{"compound": "Ni5SbGe2S8", "space_group": "I-4m2", "system": "distant dopant pair", "method": "r²SCAN", "remark": "doubtful", "pair interaction energy (negative = attractive) [eV]": -0.157}
{"compound": "PbBi2Po4", "space_group": "R-3m", "method": "HISS", "me* [mₑ]": 0.07}
{"compound": "K2LaRuO6", "space_group": "Fm-3m", "method": "r²SCAN", "density of states N(E) averaged over approximately EF ± 0.4 eV [states/eV per atom]": 0.489}
{"compound": "Ti6Rh7Al16", "space_group": "Fm-3m", "method": "r2SCAN+rVV10", "ΔHf [eV atom⁻¹]": -0.79}
{"compound": "ScPt3Al2", "space_group": "P6_3/mmc", "system": "neutral Pt-on-Sc antisite, 48-site supercell, all Δμ = 0 relative to the elemental phases", "method": "HSE06", "remark": "doubtful: it includes the strain energy of another functional's geometry", "formation enthalpy [eV]": 3.29}
{"compound": "(0001)-oriented ScAl2Si2 surface", "space_group": "P-3m1", "system": "12.3 Å thick layer", "method": "r²SCAN", "work function Φ [eV]": 4.18}
{"compound": "Ce2S3", "space_group": "Pnma", "method": "PBEsol", "volume [Å3/atom]": 22.1, "lab value": "volume 24.27 Å³/atom (diffraction)"}
{"compound": "Ba2Au3Sn4Ge", "space_group": "P-4m2", "system": "neutral Au vacancy defect (4-fold site), 30-site supercell, all Δμ = 0 relative to the elemental phases", "method": "SevenNet-0 (machine-learned potential)", "formation enthalpy [eV]": 0.69}